Simulation summary

tetragonal ordered Hf0.5Ti1.5Pd [P4mm, no. 99] was studied in LDA, where its heat of formation equals -0.5 eV atom⁻¹.

RePt8 [I4/mmm] was studied in r2SCAN, where its heat of formation equals -0.1 eV atom⁻¹.

hexagonal Ti3Pt2NiGa3 [P-62m, no. 189] was studied in PBEsol, where its incompressibility equals 163 GPa.

Within r2SCAN, Mg4ZnS2TeSe2 [Cm] is found to have a low-frequency dielectric constant of 7.

Within PBEsol, tetragonal zirconium monosulfide [I41md, no. 109] is found to have a volume of 17 Å³ per atom. As measured, ZrS (P4/nmm) has a volume of 19.88 Å³/atom (diffraction).

Within HSE12s, tetragonal Fe2B [I4/mcm] (at 8 GPa) (remark: doubtful; without LO-TO splitting) is found to have a highest-frequency Γ mode without LO–TO splitting of 609 1/cm.

trigonal NbMoSe3Te [P3m1, no. 156] (-3% (0001) biaxial strain) was studied in MS1, where its theoretical band-gap energy equals 0.0 eV.

tetragonal AuGa [I41/amd, no. 141] was studied in r2SCAN, where its heat of formation equals 0.0 eV atom⁻¹.

monoclinic ordered ScCuSTe0.5Se0.5 [Cm, no. 8] was studied in HISS, where its orientationally averaged effective hole mass (harmonic average) equals 0.321 m0.

TiCu2Al [F-43m] was studied in WC, where its electronic DOS in a window of about ±0.2 eV centered on the Fermi energy equals 0.578 states/eV per atom and its average Fermi velocity equals 3.326 10⁵ m/s.

Within PET-MAD-S 1.6 (machine-learned potential), rhombohedral Ba4N2FCl [R-3m, no. 166] (remark: without LO-TO splitting) is found to have a highest-frequency Γ mode without LO–TO splitting of 409 1/cm.

hexagonal cadmium telluride (P = 4 GPa) was studied in PBEsol, where its theoretical band-gap energy equals 0.9 eV. Experimentally, CdTe (P63mc) has a band gap of 1.47 eV (film, UV-Vis absorption).

Within SCAN+rVV10, rhombohedral FrLuSe2 [R-3m, no. 166] (-0.8% (10-10) biaxial strain) is found to have a volume of 31 Å³ per atom.

trigonal zinc silicon nitride [P3m1, no. 156] was studied in r2SCAN0, where its theoretical band-gap energy equals 3.1 eV.

Within r2SCAN, tetragonal ordered HgSn0.5Ge0.5P2 [I-4, no. 82] is found to have a frequency of the lowest Γ-point optical mode (negative values denote imaginary frequencies) of 37.77 1/cm.

Within PET-MAD-S 1.6 (machine-learned potential), trigonal CuAsSe [P-3m1, no. 164] is found to have a heat of formation of -0.1 eV atom⁻¹.